Computed values

Al4Co4NbTaTi2 [Cm, monoclinic] | GGA-PBEsol | formation energy from the elements -0.3 eV per atom
Ni8CoFe [P4/m, tetragonal] | AM05 (remark: doubtful: it includes the strain energy of another functional's geometry) | formation energy from the elements 0.0 eV per atom
Be2MgP2 [P-3m1, trigonal] | SCAN (remark: doubtful: it includes the strain energy of another functional's geometry) | formation energy from the elements -0.6 eV per atom
TlLi2AsS4 [I-42m, tetragonal] | LDA | formation energy from the elements -0.8 eV per atom
Mo2WSn2S10 [Cm, monoclinic], sheet, 1 layer | r2SCAN+D3(BJ) | formation energy from the elements -0.5 eV per atom
Ag2SiSeTe2 [Cmc21] | r²SCAN | formation energy from the elements -0.2 eV per atom
KRb3Ge2I8 [Amm2] | PET-MAD-S 1.6+D3(BJ) (machine-learned potential) | formation energy from the elements -1.3 eV per atom
V2ZrHf5N8 [P4mm, tetragonal] | GGA-PBEsol | formation energy from the elements -1.6 eV per atom
Ta2Nb2CN [P3m1] | HSE (remark: doubtful: it includes the strain energy of another functional's geometry) | formation energy from the elements -0.8 eV per atom
RuGeSi [P4/nmm] | PET-MAD-S 1.6 (machine-learned potential) | formation energy from the elements -0.3 eV per atom
Fe3Ge [Fm-3m, cubic] | r²SCAN | formation energy from the elements 0.0 eV per atom
TaNb3Se3S3 [Pm] | BEEF-vdW | formation energy from the elements -0.9 eV per atom
PtTa2S4Se2 [C2/m] | LDA | formation energy from the elements -1.0 eV per atom
TcRb2Cl2I4 [C2/m, monoclinic] | r²SCAN | formation energy from the elements -1.1 eV per atom
SnPb7S2Se4Te2 [I4/mmm] | LDA (remark: doubtful: it includes the strain energy of another functional's geometry) | formation energy from the elements -0.5 eV per atom
MgPt5Zn4 [P4/mmm] | GGA-PBEsol | formation energy from the elements -0.6 eV per atom
scheelite-type calcium molybdate [I41/a, tetragonal] | HSE | formation energy from the elements -2.5 eV per atom [expt.: formation enthalpy = -1545 kJ/mol, or -2.668 eV/atom (298.15 K, solution calorimetry and solubility)]
InSb2Te4 [R-3m, rhombohedral] | HSE06+D3(BJ) (remark: doubtful: it includes the strain energy of another functional's geometry) | formation energy from the elements -0.2 eV per atom
yttrium indium oxide [P63cm, hexagonal] | optB88-vdW (remark: doubtful: it includes the strain energy of another functional's geometry) | formation energy from the elements -2.9 eV per atom
Nb14PtSn [Cmmm] | r²SCAN | formation energy from the elements -0.1 eV per atom
Ir2LaGeP [P4/nmm, tetragonal] | MS0 (remark: doubtful: it includes the strain energy of another functional's geometry) | formation energy from the elements -0.9 eV per atom
Cu3NiCo [I4mm, tetragonal] | HSE (remark: doubtful: it includes the strain energy of another functional's geometry) | formation energy from the elements 0.0 eV per atom
Bi2Ca2O7 [Imma, orthorhombic] | r²SCAN | formation energy from the elements -1.9 eV per atom
Al2GaIn2BAs6 [Cm, monoclinic] | HSE | formation energy from the elements -0.3 eV per atom